Computed values

We ran r2SCANh on triclinic C4H5BrN2O (space group P-1, #2) (-3% biaxial strain in (001), no Poisson relaxation) and found that its calculated electronic band gap is 4.87 eV.

We ran r2SCAN+SOC on rhombohedral MnAlSbS (space group R3m, #160) (remark: not the ground state) and found that its magnetic moment is 1.25 μB/atom.

When rock-salt CsH (space group Fm-3m) is calculated with WC, the bulk elastic modulus is 11 GPa. Experimentally, CsH (Fm-3m) has a bulk modulus of 8 GPa (NaCl structure).

We ran r²SCAN on tetragonal MnPdN2 (manganese palladium nitride) (space group I-42d, #122) (-1.2% uniaxial deformation along [100]) and found that its average volume per atom is 11.1 Å³ per atom.

When CsCl-type MnRh (two-up, one-down spin sequence) is calculated with HSE, the magnetic moment is 0.89 μB/atom.

We ran GGA-PBEsol on tetragonal CrCu2ZnN (chromium copper zinc nitride) (space group P4/mmm, #123) ((001) biaxial strain, ε = -4.5%) and found that its calculated electronic band gap is 0.00 eV.

When Cu7Ag (space group Fm-3m) is calculated with GFN1-xTB (tight binding) (remark: without LO-TO splitting), the highest phonon wavenumber at q = 0 (without LO–TO splitting) is 185 cm⁻¹.

We ran HSE06+D3(BJ) on C8H7NO2 (space group P21) (at 0.5 GPa) and found that its calculated electronic band gap is 3.53 eV.

When monoclinic CH7N7O4 (space group Pc, #7) ((001) biaxial strain, ε = -3%) is calculated with HSE06+D3(BJ), the calculated electronic band gap is 3.86 eV.

We ran sX-LDA on Mg2Pt3Si (space group R-3m) and found that its calculated electronic band gap is 0.00 eV.

When CsCl-type RhIn (+1% biaxial strain in (110), no Poisson relaxation) is calculated with r²SCAN, the density of states within about 0.2 eV of the Fermi energy is 0.589 states/eV per atom, the mean Fermi speed is 3.891 10⁵ m/s, the E(ε) − E(0) is 3.448 meV atom⁻¹ and the mean in-plane normal stress in the tension-positive convention is 3.518 GPa.

We ran HSE on hexagonal UPtIn intermetallic (space group P-62m, #189) (remark: doubtful: it includes the strain energy of another functional's geometry) and found that its formation energy from the elements is -0.97 eV/atom.

We ran GGA-PBEsol on hexagonal ScTiN (scandium titanium nitride) (space group P-6m2, #187) (pressurized to 10 GPa) and found that its average volume per atom is 12.7 Å³ per atom.

When trigonal Hf2TaZrS8 (hafnium tantalum zirconium sulfide) (space group P3m1, #156) is calculated with r2SCAN+rVV10, the average volume per atom is 21.7 Å³ per atom.

We ran HSE06+D3 on monoclinic C8H6Te2 (space group P21/c, #14) (pressurized to 0.5 GPa) and found that its calculated lowest direct bandgap is 2.694 eV and its harmonic average of the effective mass of holes over crystal directions is 1.075 m_0.

When C12H10Cl2CdN2O4 (space group P-1) is calculated with r2SCAN+D3(BJ), the average volume per atom is 10.9 Å³ per atom.

We ran RPA@r2SCAN on trigonal ZnAsP (space group P3m1, #156) and found that its formation energy from the elements is 0.14 eV/atom.

When Sn2VSe5S (space group Cm) is calculated with rev-vdW-DF2, the magnetic moment is 0.05 μB/atom.

When triclinic Cu3AgNb4O12 (copper silver niobium oxide) (space group P1, #1) (pressurized to 2.5 GPa) is calculated with HSE, the calculated electronic band gap is 1.94 eV.

When hexagonal Nb2Ti3N5 (niobium titanium nitride) (space group P-6m2, #187) (using the Nb2Mo3N5 cell parameters) is calculated with GGA-PBEsol, the magnetic moment is 0.13 μB/atom.

We ran HISS on C4H14F2CoN2O6 (space group P21/c) (remark: doubtful) and found that its harmonic average of the effective mass of holes over crystal directions is 9.035 m_0.

We ran GGA-PBEsol on tetragonal CoAg intermetallic (space group P4/nmm, #129) and found that its average volume per atom is 13.6 Å³ per atom.

We ran GGA-PBEsol on orthorhombic UGe2 (uranium digermanide) (space group Cmmm, #65) and found that its lattice constant a is 4.040 Å, its b is 13.62 Å, its lattice constant c is 4.177 Å, its density is 11.07 g cm⁻³, its average nearest-neighbor distance is 2.855 Å and its minimum first-shell distance around U is 2.868 Å. Experimentally, it has a = 4.018, b = 15.083, c = 4.098 Å (single crystal, X-ray diffraction, on the paper's own axes).

We ran GGA-PBEsol on Sr2HgPBi (space group P21/m) and found that its min. optical phonon freq. at Γ (imag. as negative) is 28.53 cm⁻¹.